With DFT (PBEsol), we obtain for a 2D form of VSSe a work function φ of 5.70 eV. With DFT (r2SCAN), we obtain for Ti$_2$MgO$_4$ [Fd$\bar{3}$m, no. 227] ((001)-plane biaxial strain: -1.6%) a calculated band gap of 0.00 eV. With DFT (PBE), we obtain for cobalt monoboride (CoB) [Cmcm, no. 63] ([100] axis strained uniaxially by +1.2%) a lowest zone-center optical phonon frequency (negative if imaginary) of 184.8 1/cm. With PET-OMat-S (machine-learned potential), we obtain for MoZrLi$_2$O$_6$ [R3, no. 146] an elastic stiffness constant C$_{44}$ of 60.34 GPa, a Poisson's ratio from the Hill-averaged bulk and shear moduli of 0.253, a polycrystalline P-wave velocity of 6.415 km/s, a polycrystalline transverse sound velocity of 3.689 km/s and a Debye temperature (elastic) of 548.4 K. Calculations on Mg$_3$Sr$_3$N$_4$ [P2/m, no. 10] with DFT (PBE) yield a lowest zone-center optical phonon frequency (negative if imaginary) of 63.48 1/cm. Calculations on germanium dioxide (GeO$_2$) [P6$_2$22, no. 180] (fixed TiO$_2$ cell) with DFT (LDA) yield a calculated band gap of 1.29 eV. In experiments on unstrained GeO2 (rutile, P42/mnm), the band gap is 4.68 eV. Calculations on NbCa$_3$CAs$_2$ [P$\bar{6}$m2, no. 187] with DFT (PBEsol) yield a formation energy of -0.40 eV per atom. With optB88-vdW, we obtain for Ta$_2$LiKO$_6$ [R3, no. 146] (remark: doubtful) a m$_h$* (harmonic average over directions) of 2.159 m_0. Calculations on V$_2$BiTaLi$_4$O$_{12}$ [R3, no. 146] ((0001)-plane biaxial strain: +0.8%) with optB86b-vdW+U (remark: doubtful: it includes the strain energy of another functional's geometry) yield a strain energy per atom of 0.222 meV per atom. Calculations on Cd2PI [R3m] (-1.5% biaxial strain in the (0001) plane) with PET-OMat-S+D3(BJ) (machine-learned potential) yield a lowest zone-center optical phonon frequency (negative if imaginary) of 20.82 1/cm. Calculations on Hg$_3$Cu$_3$P$_4$ [P$\bar{4}$3m, no. 215] with TPSS yield a calculated band gap of 0.00 eV. Calculations on ZnCd$_2$S$_3$ [I$\bar{4}$m2, no. 119] ((001)-plane biaxial strain: +3%) with Stillinger-Weber (force field) yield a mean atomic volume of 23.8 Å3/atom. With GW (G0W0 from PBE), we obtain for Mg4SiGe [R-3m] a calculated band gap of 0.54 eV. Calculations on Pb$_2$SiSe$_4$ [P2$_1$/c, no. 14] (+3% [001] uniaxial strain, lateral dimensions fixed) with HSE06@PBE yield a calculated band gap of 2.43 eV. Calculations on SnSSe [R3m, no. 160] with LDA (VWN) yield an electronic DOS in a window of about ±0.2 eV centered on the Fermi energy of 0.340 states/eV per atom and an average Fermi velocity of 5.910 10⁵ m/s. With DFT (LDA), we obtain for VTa$_3$Se$_{10}$ [Pm, no. 6] an electronic DOS in a window of about ±0.4 eV centered on the Fermi energy of 0.513 states/eV per atom. With DFT (PBEsol), we obtain for Mn$_2$SSe [P$\bar{6}$m2, no. 187] (at 20 GPa) (remark: doubtful) an electronic DOS in a window of about ±0.2 eV centered on the Fermi energy of 0.360 states/eV per atom. With PET-MAD-S 1.6+D3(BJ) (machine-learned potential), we obtain for AlPS4 [P-42c] (+2% biaxial strain in the (001) plane) (remark: without LO-TO splitting) a highest optical phonon frequency at Γ of 583 1/cm. Calculations on MoWS2Te2 [P-6m2] with PBE+D3(BJ) yield a formation energy of -0.55 eV per atom. Calculations on PdSeS [P21/c] (-0.5% uniaxial strain along [001]) with rVV10 yield a strain energy per atom of 0.044 meV per atom and a uniaxial stress (tension positive) of -0.085 GPa. Calculations on Fe$_2$BiLaO$_6$ [R3, no. 146] ((11$\bar{2}$0)-plane biaxial strain: -1.5%) with PET-OMat-S+D3(BJ) (machine-learned potential) yield a strain energy per atom of 4.069 meV per atom and an average in-plane normal stress (+ tensile, − compressive) of -3.596 GPa. With GFN1-xTB (tight binding), we obtain for Ti$_3$ZrO$_8$ [C222, no. 21] ((010)-plane biaxial strain: +0.8%) a strain energy per atom of 0.839 meV per atom and an average in-plane normal stress (+ tensile, − compressive) of 1.562 GPa. With DFT (PBE), we obtain for thallium (Tl) [P6$_3$/mmc, no. 194] ((0001)-plane biaxial strain: -1%) (remark: doubtful: the k-mesh, or the interpolation on it, may be too coarse) a mean atomic volume of 31.1 Å3/atom. Measurements on unstrained Tl (P63/mmc) find a volume of 28.57 Å³/atom (297 K, diffraction). Calculations on 3C-silicon carbide [F$\bar{4}$3m, no. 216] ((001)-plane biaxial strain: +1%) with SCAN yield a strain energy per atom of 3.044 meV per atom and an average in-plane normal stress (+ tensile, − compressive) of 4.458 GPa.